When Bi3SbSe2Te4 (space group #8) is calculated with PET-MAD-S 1.6 (machine-learned potential), the mean atomic volume is 33.9 A^3/atom.
In the lab, LiCuO (I4/mmm) shows a volume of 11.50 Å³/atom (diffraction). When LiCuO (space group #139) is calculated with PET-OMat-S (machine-learned potential), the mean atomic volume is 11.6 A^3/atom.
In the lab, Te (P3221) shows a volume of 33.77 Å³/atom (diffraction). We ran r2SCAN on Te (space group #123) and found that its mean atomic volume is 32.4 A^3/atom.
We ran SevenNet-0 (machine-learned potential) on ZrPbSiO6 (space group P2) and found that its mean atomic volume is 21.7 A^3/atom.
We ran PBEsol on Pt2Si3 (space group #194) and found that its mean atomic volume is 15.8 A^3/atom.
We ran PBEsol on BaCa2S3 (space group #164) and found that its mean atomic volume is 25.4 A^3/atom.
When ZrVZn (space group #74) is calculated with PBE, the mean atomic volume is 16.9 A^3/atom.
We ran PBE on TiPtSi (space group #62) and found that its mean atomic volume is 15.0 A^3/atom.
When Pt6Si2Ge (space group P-6) is calculated with PBE, the mean atomic volume is 15.2 A^3/atom.
We ran PBEsol on ordered Si0.5Sn0.125Ge0.375 (space group #6) and found that its mean atomic volume is 23.3 A^3/atom.
We ran MACE-MPA-0 (machine-learned potential) on HfTa3Se7O (space group #25) and found that its mean atomic volume is 23.5 A^3/atom.
We ran PBEsol on Nb2TiMoS8 (space group Pm) and found that its mean atomic volume is 18.0 A^3/atom.